First-principles data

vdW-DF predicts that orthorhombic Ti3ZrN2 (No. 38) has a volume per atom of 13.8 Å^3/atom.
DFT (LDA) predicts that ZrOTe (P4/nmm) has a computed minimum direct energy gap of 0.864 eV.
DFT-HSE06 gives monoclinic FeRbSe2 (No. 15) (+0.8% biaxial strain in the (010) plane) a longest Fe bond length in the first coordination shell of 2.389 angstrom and a (010) out-of-plane strain of -0.516 %.
HISS predicts that orthorhombic PdMo (No. 51) has a wavenumber of the lowest-lying optical phonon at the Brillouin zone centre (negative if imaginary) of 94.29 cm^-1.
DFT-HSE06 predicts that tetragonal MoTi4HfN6 (No. 123) has a computed E_gap of 0.00 eV.
rev-vdW-DF2 predicts that Hf2ZnN (P63/mmc) has a D(E) averaged from about 0.2 eV below to about 0.2 eV above EF of 0.383 states/eV per atom.
DFT-PBEsol gives tetragonal In2CoSc3 (No. 123) (+1.2% biaxial strain in the (110) plane) a wavenumber of the lowest-lying optical phonon at the Brillouin zone centre (negative if imaginary) of 70.59 cm^-1.
SevenNet-l3i5 (machine-learned potential) gives tetragonal NbTa2VC4 (No. 123) a bulk modulus B0 of 337 GPa.
DFT-r2SCAN gives ZnCd2C3N6 (C2/m) (-1% biaxial strain in the (010) plane) a longest Cd bond length in the first coordination shell of 2.363 angstrom and a (010) out-of-plane strain of 1.110 %.
DFT-PBEsol predicts that BaMgO2 (P4/nmm) (remark: doubtful: the cell is unstable against strain in DFT) has a single-crystal elastic constant C11 of 106.6 GPa, a single-crystal elastic constant C12 of 169.5 GPa, a single-crystal elastic constant C13 of 41.33 GPa, a single-crystal elastic constant C33 of 175.2 GPa and a single-crystal elastic constant C44 of 40.46 GPa.
PET-OMat-S (machine-learned potential) predicts that orthorhombic HgPdYGe2 (No. 22) has a maximum zone-centre phonon frequency ω_max of the modelled cell of 259.8 cm^-1.
PET-MAD-S 1.6 (machine-learned potential) predicts that Heusler VGaFe2 (-2.25% biaxial strain in the (001) plane) has a wavenumber of the lowest-lying optical phonon at the Brillouin zone centre (negative if imaginary) of 232.3 cm^-1.
HSEsol predicts that Pd5GaP (P4/mmm) has a computed E_gap of 0.00 eV.
DFT-HSE06 predicts that MgTe (F-43m) has a computed minimum direct energy gap of 3.264 eV. Experimentally, it has a band gap of 3.5 eV (quoted in the Experimental column of Table 1).
r2SCAN+D3(BJ) gives monoclinic Sn2ZrTe6 (No. 12) (remark: doubtful: it relaxed to a cell whose proportions differ from the given one's by over 8%) a wavenumber of the lowest-lying optical phonon at the Brillouin zone centre (negative if imaginary) of 18.49 cm^-1.
DFT-HSE06 predicts that tetragonal Zn2Mg3O5 (No. 139) (at 6 GPa) has a computed E_gap of 4.20 eV.
MACE-MPA-0 (machine-learned potential) gives rhombohedral Ni2RuGe4 (No. 166) a wavenumber of the lowest-lying optical phonon at the Brillouin zone centre (negative if imaginary) of 89.49 cm^-1.
DFT-PBEsol predicts that orthorhombic InSe (No. 58) (remark: doubtful: it relaxed to a cell whose proportions differ from the given one's by over 8%) has a direction-averaged optical dielectric constant of 14.54 and a directionally averaged long-wavelength refractive index of 3.813. Experimentally, InSe (layered, R3m) has an electronic permittivity of 7 (along c, reflectivity).
DFT-r2SCAN gives tetragonal Al2TiLa5C2 (No. 139) a density of 5.301 g/cm^3, an avg. NN distance rNN of 2.639 angstrom, a lattice parameter a of 7.342 angstrom, a unit-cell parameter c of 9.534 angstrom, an average bond length from Ti to its 2 closest atoms of 2.051 angstrom and an average bond length from La to its 2 closest atoms of 2.637 angstrom.
PET-OMAD-S (machine-learned potential) predicts that zinc-blende SiC has a vt (polycrystal) of 7.338 km/s and a θD^el of 1104 K. Experiment gives it a Debye temperature of 1200 K (3C). Experiment gives SiC (phase not stated) a transverse speed of sound of 7640 m/s (ceramic, density 3.1 g/cm3, acoustic microscopy pulse echo).
DFT-r2SCAN predicts that tetragonal IrTi5 (No. 123) has a volume per atom of 16.4 Å^3/atom.
SevenNet-0 (machine-learned potential) gives Ti3C (R-3c) (remark: without LO-TO splitting) a highest phonon wavenumber at q = 0 (without LO–TO splitting) of 550 cm^-1.
DFT-PBEsol gives K4IBrCl2F4 (Amm2) a static dielectric constant ε0 of 8.1.
PET-MAD-S 1.6 (machine-learned potential) gives monoclinic Sc4SbTe4 (No. 12) a wavenumber of the lowest-lying optical phonon at the Brillouin zone centre (negative if imaginary) of 61.34 cm^-1.